compound, symmetry, system, theory, average volume per atom [Å3/atom], observed
Ag₁₂CuIn₃, #123, uniaxial strain ∥ [110]: -2.4%, PET-OMAD-S (machine-learned potential), 17.0, -
TiAl3-type TaPd₃, -, ε_biax = -0.5% in the (110) plane, SevenNet-l3i5 (machine-learned potential), 15.6, unstrained TaPd3 (I4/mmm): volume 15.01 Å³/atom (diffraction)
CoNi₃Ag₂, #156, -, EAM (force field), 13.4, -
C10H12Cl2AgN4O2, P-1, at 3 GPa, r2SCAN+D3(BJ)-ATM, 9.1, -
CoPdNi₄, #12, uniaxial strain ∥ [100]: -1.5%, DFT-PBEsol, 11.1, -
CClN, I4mm, -, r2SCAN+D3(BJ), 23.4, CClN (Pmmn): volume 21.63 Å³/atom (diffraction)
Sc3PO2, C2/c, -, MACE-MPA-0 (machine-learned potential), 13.3, -
Mn₄Co₅, #139, -, DFT-r2SCAN, 12.2, -